Simulation summary

GFN1-xTB (tight binding) run on Si5C3Ge2 [Imm2] (remark: doubtful: it relaxed to a cell whose proportions differ from the given one's by over 8%) finished: mean atomic volume = 15.0 Å^3/atom
DFT-PBE run on CoMn3LuC [P6/mmm] finished: ΔE_f = -0.09 eV/atom
DFT-r2SCAN run on AlGaInSb3 [Cm] finished: computed E_g = 0.68 eV
SevenNet-l3i5 (machine-learned potential) run on GaInSc2S6 [R3] finished: stiffness matrix element C44 = 18.98 GPa, Voigt-Reuss-Hill Poisson ratio ν_VRH = 0.354, polycrystalline longitudinal sound velocity = 5.279 km/s, transverse sound velocity v_t of the polycrystalline aggregate = 2.512 km/s, θ_D^el = 304.1 K
DFT-PBE run on In3Al2As2Sb3 [R3m] finished: cell length a = 4.436 Å, cell parameter along the c axis = 54.67 Å, density = 4.885 g/cm3, average distance from each atom to its closest neighbor = 2.683 Å
DFT-PBEsol run on TiSi3O8 [R3m], R3m ordering, 50% unlike pairs finished: mean atomic volume = 18.8 Å^3/atom
optB88-vdW run on orthorhombic BaCl2 [Pnma] (remark: doubtful: it includes the strain energy of another functional's geometry) finished: ΔE_f = -2.87 eV/atom; vs lab value: formation enthalpy -860.1 kJ/mol (298.15 K)
DFT-PBE run on TiZrPb2O6 [P4mm], uniaxially strained by +1% along [100] finished: mean atomic volume = 14.2 Å^3/atom
DFT-PBE run on Cr2AlCuSe6 [R3] finished: net magnetic moment μ = 0.47 μB/atom
r2SCAN+rVV10 run on Ge2Ga2Te5 [P-3m1], +2.4% biaxial strain parallel to (0001), zero out-of-plane strain (remark: doubtful) finished: elastic strain energy = 10.10 meV atom⁻¹
revPBE run on SnZrBa2O6 [Fm-3m] finished: computed direct band gap = 4.474 eV; vs lab value: BaZr0.5Sn0.5O3 (alloy, Pm-3m): band gap 4.2 eV (UV-vis diffuse reflectance at room temperature)
MEAM (force field) run on L10 CoNi [P4/mmm], at 10 GPa finished: softest optical mode frequency at q = 0 (negative if unstable) = 248.3 cm-1